crystal  symmetry  system  theory  theoretical minimum direct band gap [eV]  expt.
tetragonal Al2B3N5  I-4m2  at 2 GPa  r²SCAN+D3(BJ)  3.885  -
rhombohedral magnesium cyanamide  R-3m  +1% biaxial strain in the (0001) plane  evGW@r²SCAN  7.341  -
cubic Sc2CdSe4  Fd-3m  -  TM  0.662  -
InGa3PAs3  R3m  +3% uniaxial strain along [1-100]  HSE  0.671  -
trigonal ordered In0.5Ga0.5N  P3m1  -  evGW@r²SCAN  1.376  In0.5Ga0.5N (alloy, wurtzite, P63mc): band gap 1.75 eV (film, 295 K, optical absorption)
trigonal InGeTe3  P-31m  -  rVV10  0.300  -
rhombohedral NaTlSe2  R3m  on the lattice of NaInSe2  HSE  0.827  -
LiMgBO3  P-1  -  GGA-PBEsol  4.963  -